SmY [P4/mmm, No. 123] was studied in DFT (PBEsol), where its net moment equals 3.34 μB/atom.
Within SevenNet-0 (machine-learned potential), Mn2IrPd [C2/m, No. 12] (remark: doubtful: it relaxed to a cell whose proportions differ from the given one's by over 8%) is found to have an energy of formation of 0.00 eV/atom.
Within r2SCAN+rVV10, Ta2Nb2VMoN6 [P-6] (+3% uniaxial strain along [0001], other dimensions held) is found to have a density of states within about 0.4 eV of the Fermi level of 0.355 states/eV per atom.
Within LDA+U, sarcopside-type Ni3P2O8 (P = 9 GPa) is found to have a largest spin moment on one atom of 1.716 μB.
Bi5SbSe4Te5 [Cm, No. 8] was studied in SevenNet-l3i5+D3(BJ) (machine-learned potential), where its bulk modulus equals 34 GPa.
Within SCAN, RbVO2 [P4/mmm] (on the lattice of KVO2) is found to have a density of states within about 0.2 eV of the Fermi level of 0.602 states/eV per atom, a mean Fermi velocity of 2.441 10⁵ m/s, a spin polarisation near the Fermi level of 100 % and a largest spin moment on one atom of 2.456 μB.
Within GW (G0W0@PBE), BN [P-6m2, No. 187] is found to have a calculated smallest direct gap of 6.103 eV. In experiments on BN (hexagonal (h-BN), P63/mmc), the smallest direct gap is 6.4 eV (film, 300 K, photocurrent spectroscopy).
GaSb [Immm, No. 71] was studied in PET-OMat-S (machine-learned potential), where its energy of formation equals 0.05 eV/atom. Measurements on GaSb (F-43m) find a formation enthalpy of -41.8 kJ/mol (298 K).
Within MACE-MPA-0 (machine-learned potential), ordered Cd0.2Zn0.8Te [I-4m2, No. 119] is found to have a volume of 31.1 Å³/atom.
Fe2PtCo [I4/mmm, No. 139] was studied in PET-OMat-S (machine-learned potential), where its volume equals 11.7 Å³/atom.
Within DFT (PBE), Ag3NbS4 [P-43m] is found to have a volume of 28.6 Å³/atom.
Within r2SCAN meta-GGA, B3N2As [Imm2] is found to have a calculated smallest direct gap of 0.366 eV.
ordered Hg0.875Zn0.125Se0.375Te0.625 [R3m, No. 160] was studied in PET-OMAD-S (machine-learned potential), where its lowest optical phonon at the zone centre (negative if imaginary) equals 11.59 cm⁻¹.
Within DFT (PBE), Li3Ag3Sn2 [R3m, No. 160] (+0.5% [1-100] uniaxial strain) is found to have a calculated band gap of 0.00 eV.
rock-salt TiN (-3.6% [111] uniaxial strain) was studied in MEAM (force field), where its energy relative to the unstrained cell equals 14.16 meV/atom and its uniaxial stress, positive in tension equals -12.46 GPa.
Within MACE-MPA-0+D3(BJ) (machine-learned potential), PbSrHf2O6 [Pmm2, No. 25] is found to have a volume of 14.2 Å³/atom.